Simulation summary

Compound & Space group & System & observed & Method & Cell volume per atom [A^3/atom] \\
\hline
L10 titanium monoaluminide & - & uniaxial strain ε = -2% along [001] & - & BEEF-vdW & 16.1 \\
cubic strontium titanium trioxide & - & - & volume 11.91 Å³/atom (diffraction) & r2SCAN & 11.9 \\
WVS3Se & P3m1 & - & - & rVV10 & 18.9 \\
Mg2TeS & P-4m2 & - & - & PET-MAD-S 1.6 (machine-learned potential) & 27.7 \\
Na2GeCl4 & Cmmm & - & - & PBEsol & 25.1 \\
VSi & P2$_1$3 & - & - & vdW-DF-C09 & 13.1 \\
Mg2Si & P-62m & - & Mg2Si (Fm-3m): volume 21.34 Å³/atom (diffraction) & r2SCAN & 19.5 \\
Al$_2$YSc$_2$N$_5$ & R3m & +1.5% (0001) biaxial strain & - & PET-OMat-S+D3(BJ) (machine-learned potential) & 10.9 \\
Zn$_4$Rh$_2$GeSi & P$\bar{6}$m2 & - & - & r2SCAN & 14.8 \\
Ti$_4$PbO$_9$ & C2 & - & - & PBEsol & 13.5 \\
PbCl2-type calcium dichloride & - & - & CaCl2 (Pnnm): volume 28.09 Å³/atom (diffraction) & r2SCAN & 23.2 \\
NaHS & R3m & - & - & PBEsol & 16.6 \\
AlB$_5$N$_6$ & P3m1 & at p = 5 GPa & - & GFN1-xTB (tight binding) & 6.7 \\
ScBrI$_2$ & Cm & - & - & vdW-DF3-opt2 & 41.6 \\
Sc2O2IBr & C2/m & - & - & MACE-MPA-0+D3(BJ) (machine-learned potential) & 20.9 \\
PdRaBaO$_3$ & C2/c & - & - & PET-MAD-S 1.6 (machine-learned potential) & 18.0 \\
CrTa$_5$ & C2/m & uniaxial strain ε = +1% along [001] & - & PET-OMat-S (machine-learned potential) & 17.3 \\
Zn$_5$Zr & P2/m & - & - & r2SCAN+SOC & 15.6 \\
GaCaAsO & P6$_3$mc & - & - & MS-PBEl & 19.5 \\
Na2MgC2O6 & R-3 & - & volume 10.52 Å³/atom (diffraction) & TPSS & 10.8 \\
Ba$_2$GeSiN$_4$ & I$\bar{4}$ & - & - & r2SCAN & 15.1 \\
AlGa$_2$NP$_2$ & I$\bar{4}$m2 & uniaxial strain ε = -1.5% along [001] & - & r2SCAN+rVV10 & 16.8 \\
alpha-KrF2 & I4/mmm & at 4 GPa & - & SevenNet-0+D3(BJ) (machine-learned potential) & 15.6 \\
LiO & P42/mnm & -1.6% uniaxial strain along [100] & unstrained LiO (P63/mmc): volume 8.37 Å³/atom (diffraction) & r2SCAN & 9.6 \\
CuAu$_2$FrSe$_2$ & C2/m & uniaxial strain ε = +2% along [010] & - & r2SCAN+D3(BJ)-ATM+SOC & 31.2 \\
magnesium monoxide & - & uniaxial strain ε = +0.5% along [111] & unstrained MgO (Fm-3m): volume 9.28 Å³/atom (77 K, diffraction) & PET-OMat-S (machine-learned potential) & 9.7 \\
gallium orthoniobate & C2/m & - & GaNbO4 (C2): volume 12.59 Å³/atom (diffraction) & BEEF-vdW & 12.9 \\
In$_6$Ir & P4/mmm & - & - & PET-MAD-S 1.6 (machine-learned potential) & 23.8 \\
ZrS2 & P63mc & +2.4% uniaxial strain along [0001] & - & PET-OMat-S+D3(BJ) (machine-learned potential) & 22.5 \\
Sr2BrCl3 & P-4m2 & - & - & PBEsol & 28.8 \\
B$_3$N$_2$P & I$\bar{4}$m2 & - & - & rSCAN & 7.6 \\
GaInBP$_3$ & P3m1 & -1% (0001) biaxial strain & - & HSE06 & 18.7 \\